Simulation summary

At the HSE06 level, Ba2La2O2S3 (space group C2/m) shows a ΔH_f of -2.72 eV per atom. At the r²SCAN level, zinc gallium oxide (space group Imma) shows a volume per atom of 10.3 Å^3/atom. According to OFR2, YRhC2 (space group Amm2) (+2% uniaxial strain along [010]) has a D(E) averaged from about 0.2 eV below to about 0.2 eV above E_F of 0.205 states/eV per atom, a mean Fermi velocity ⟨v_F⟩ of 3.532 10⁵ m/s, a total energy per atom referenced to zero strain of 3.258 meV/atom and a uniaxial normal stress (compression negative) of 4.121 GPa. According to vdW-DF3-opt1, Al2 Ga1 N3 (space group Immm) has a calculated direct gap E_g,dir of 2.720 eV. As measured, Al2 Ga1 N3 (alloy, P63mc) has a band gap of 4.87 eV (film, optical transmittance and reflectance). At the r²SCAN level, As2 S1 Sc2 Te5 (space group R3m) shows a calculated direct gap E_g,dir of 1.031 eV. At the r²SCAN level, MgSc2SnO6 (space group R3) (at 4 GPa) (remark: without LO-TO splitting) shows a maximum zone-center phonon frequency (no LO-TO splitting) of 668 cm^-1. At the r²SCAN level, Al1 K1 O4 Si1 (space group I4̄) (remark: without LO-TO splitting) shows a maximum zone-center phonon frequency (no LO-TO splitting) of 1030 cm^-1. According to HSE06, Si2 Sn1 (space group I4̄m2) (pressure: 6 GPa) has a calculated direct gap E_g,dir of 0.748 eV. According to r²SCAN, As1 Au1 O2 (space group P2₁/m) (-1.6% (001) biaxial strain) (remark: doubtful: this method may have relaxed the cell to another structure than the given one) has a static dielectric constant ε_0 of 11.2. According to r²SCAN, Br1 Cl2 Cs2 Cu2 I1 (space group Amm2) (+4.5% axial strain along [001] at fixed cross-section) (remark: without LO-TO splitting) has a maximum zone-center phonon frequency (no LO-TO splitting) of 233 cm^-1. At the HSE12s level, Ti3Pd5 (space group P4/mmm) (+1.6% biaxial strain in the (110) plane) shows a total energy per atom referenced to zero strain of 7.254 meV/atom and a half-trace of the in-plane stress tensor (compression negative) of 4.501 GPa. According to PET-MAD-S 1.6 (machine-learned potential), Na1 Rb1 S1 (space group P4/nmm) has a directionally averaged lattice thermal conductivity κ_L at room temperature of 1.878 W/mK, a κ_lat ⊥ c at room temperature of 2.101 W/mK, a c-axis κ_lat at room temperature of 1.432 W/mK and an orientation-averaged phonon thermal conductivity at room temperature for isotopically pure material of 1.883 W/mK. At the r²SCAN level, SiGe (space group Pnnm) shows a density of 3.925 g/cm3, an avg. NN distance r_NN of 2.368 Å, a lattice parameter along the a axis of 6.456 Å, a b of 6.753 Å, a c lattice constant of 3.910 Å and a Ge-site bond distance averaged over the first neighbor shell of 2.397 Å. At the PBEsol level, Mo2 Si4 Ta1 Ti1 (space group Pmm2) (under uniaxial strain of -3% in the [010] direction) shows a D(E) averaged from about 0.2 eV below to about 0.2 eV above E_F of 0.510 states/eV per atom, a total energy per atom referenced to zero strain of 9.471 meV/atom and a uniaxial normal stress (compression negative) of -5.634 GPa. According to rVV10, Si1 Sn1 Te3 (space group P3̄1m) has a ΔH_f of -0.15 eV per atom. At the RPA@r²SCAN level, Ba1 Pb1 Se2 (space group P6₃/mmc) shows a ΔH_f of -1.44 eV per atom.